Simulation summary

Compound, Space group, Case, Theory, Remark, Result, experiment
Zn4S3Se, P63mc, "Sb replacing Se, 1 in 6", DFT (LDA), -, theoretical widest band gap in the vicinity of the Fermi level 0.517 eV; theoretical E_gap (HOMO-LUMO) 0.000 eV, -
thortveitite-type Sc2Ge2O7, C2/m, -, HISS, -, theoretical widest band gap in the vicinity of the Fermi level 7.424 eV; theoretical E_gap (HOMO-LUMO) 7.424 eV, -
Cu3Nb2O8, P-1, "Sc replacing Cu (site 2 of 2), 16.7% Sc", hybrid DFT (HSE06), not the ground state; doubtful, theoretical widest band gap in the vicinity of the Fermi level 1.946 eV, "Cu3Nb2O8 (P-1): band gap 2.5 eV (film, 145 nm, 295 K, UV-vis absorption edge)"
Hf2PtS3Se3, -, 2D form, TM, -, theoretical widest band gap in the vicinity of the Fermi level 1.046 eV; theoretical E_gap (HOMO-LUMO) 1.046 eV, -